First-principles data

* CdGaSbS (Pca21): r2SCANh (remark: without LO-TO splitting) highest Γ-point phonon frequency 309 1/cm
* Ra2CoO3 (001) (Immm), NSP calculation: r2SCAN+rVV10 surface formation energy 0.48 J m⁻²
* Ge5Te6 (R-3m): rev-vdW-DF2 V/N 27.4 Å3/atom
* BaTa4O6 (P4/mmm), temperature: 300: Boltzmann equation in PET-MAD, on a structure that the potential relaxed and DFT didn't average phonon linewidth-to-frequency ratio at room temperature from the Boltzmann transport equation with a machine-learned interatomic potential 0.63 %, proportion of lattice thermal conductivity due to interband phonon tunnelling at room temperature (Boltzmann transport, machine-learned interatomic potential) 1.33 %, relative contribution of four-phonon processes to the scattering of heat-carrying modes at room temperature, from the Boltzmann transport equation with a machine-learned potential 9.0 %, phonon mean-free-path at a normalised accumulated thermal conductivity of 0.5 at room temperature (Peierls–Boltzmann equation, ML interatomic potential) 30.3 nm
* LaNiI (P-3m1): r2SCAN+rVV10 V/N 29.4 Å3/atom
* Ti2WPd (P4/mmm): r²SCAN formation enthalpy -0.35 eV/atom
* In3Se4 (310) (Fd-3m): r2SCAN+rVV10 surface formation energy 0.34 J m⁻²
* Sr4ZnIr3O12 (P-1): r²SCAN formation enthalpy -1.90 eV/atom
* BiScO3 (C2/c): r²SCAN largest principal value of the lattice thermal conductivity tensor at room temperature calculated with the r²SCAN functional 2.90 W/m-K
* LaSbS3 (P21/c): r2SCAN+rVV10 V/N 25.7 Å3/atom
* V6MoMn (R-3m): r²SCAN spectral bandwidth of optical hyperbolicity 0.00 eV, chroma in the L*a*b* color space 2, L* 80, a* (CIE 1976 L*a*b*) 1, CIELAB b* 2, lowest plasma energy E_p over electric-field directions 4.29 eV
* AgGaGe2Se6 (Cc): r²SCAN compression modulus 24 GPa
* Y2CSe (R-3m): r²SCAN formation enthalpy -1.41 eV/atom
* rock-salt PbTe (Fm-3m): r2SCAN+rVV10 lattice thermal conductivity along the most conductive direction at room temperature (BTE, r2SCAN) 1.86 W/m-K
* ZrS3 (P21/m): r2SCAN+rVV10 calculated direct gap E_g^dir 1.54 eV [measured: smallest direct gap 2.57 eV (ZrSe3 type, single crystal, E perpendicular to b, optical absorption)]
* scheelite ZrGeO4: r2SCAN, without spin-orbit coupling, at 300 K electron DOS mass 3.87 m0, hole density-of-states effective mass 9.19 m0
* CaBiO3 (R3): strained cells' stresses (r2SCAN) longitudinal elastic stiffness given to AMSET 167 GPa
* RbScSnO4 (Pm): HSE06 magnetization M 0.00 μB per atom
* Th3Ge2 (P4/mbm): r2SCAN+rVV10 compression modulus 90 GPa
* rutile MgF2 (P42/mnm): r²SCAN shear modulus μ 55 GPa, Young's modulus E 141 GPa [measured: shear modulus 54.7 GPa (298 K, ultrasonic pulse superposition), Young's modulus 117 GPa (tetragonal, ceramic)]
* half-Heusler NbCoSb: r²SCAN ρ_calc 8.64 g/cc, energy relative to the most stable decomposition products 160 meV/atom, E_coh 4.74 eV/atom, electronic DOS g(E_F) 1.13 per eV per atom [measured: density 8.853 g/cm³ (half-Heusler, polycrystal, from lattice constant, hot pressed at 1000 C, X-ray density)]
* Ag2MgSiSe3S (Cm): r²SCAN lattice thermal conductivity along the most conductive direction at room temperature (BTE, r2SCAN) 0.87 W/m-K
* CdZn2O3 (Cc): r2SCAN+rVV10 lattice thermal conductivity κ_a at room temperature from r2SCAN BTE calculations 9.83 W/m-K, b-axis lattice thermal conductivity at room temperature from the Boltzmann transport equation with r2SCAN 8.23 W/m-K, κ_L along c at room temperature (r2SCAN-BTE) 9.53 W/m-K, κ-weighted median phonon MFP (r2SCAN, BTE, 300 K) 45.1 nm, direction-averaged phonon thermal conductivity of the isotopically pure crystal at room temperature from the Boltzmann transport equation with r2SCAN 9.51 W/m-K, τ_4ph⁻¹/τ_tot⁻¹ for heat-carrying modes (r2SCAN-BTE, T = 300 K) 12.0 %
* Cd3TeSe2 (Cc), temperature: 300: Boltzmann equation in r2SCAN+rVV10 r²SCAN+rVV10 κ_l,avg at room temperature 3.19 W/m-K, lattice thermal conductivity along the least conductive direction at room temperature (BTE, r2SCAN) 3.05 W/m-K, r2SCAN Boltzmann-transport lattice thermal conductivity anisotropy (highest/lowest direction) at room temperature 1.09, r2SCAN Boltzmann-equation mean phonon linewidth relative to frequency at room temperature 3.16 %, off-diagonal fraction κ_OD/κ_L at room temperature (BTE, r2SCAN) 4.95 %
* Sc7Al3 (Cmmm), (110) surface: r²SCAN electron work function 3.23 eV
* Sc5Ru3 (P63/mcm): GGA-PBEsol ρ_calc 6.00 g/cc, energy relative to the most stable decomposition products 72 meV/atom, electronic DOS g(E_F) 0.72 per eV per atom
* La2Pd3Si (Pmm2), (110) surface: r²SCAN surface formation energy 0.99 J m⁻²
* CuHg2GaS4 (I-4): r²SCAN magnetization M 0.00 μB per atom
* Pb2PtO4 (Pbam): r2SCANh V/N 16.5 Å3/atom [measured: volume 16.30 Å³/atom (diffraction)]
* ScIrSi (Pnma): GGA-PBEsol bulk resistivity at room temperature 68.8 μΩ-cm
* BaRhSn4 (Cmcm): Eliashberg theory (on r2SCAN's linear response, with PBEsol's spin-orbit correction) λ⟨ω²⟩ 68.1 meV², logarithmic moment ω_log of the Eliashberg spectral function at the r2SCAN level, after any spin-orbit correction 8.1 meV
* Hf2Zr2N3 (201) (C2/m): r²SCAN surface formation energy 1.92 J m⁻²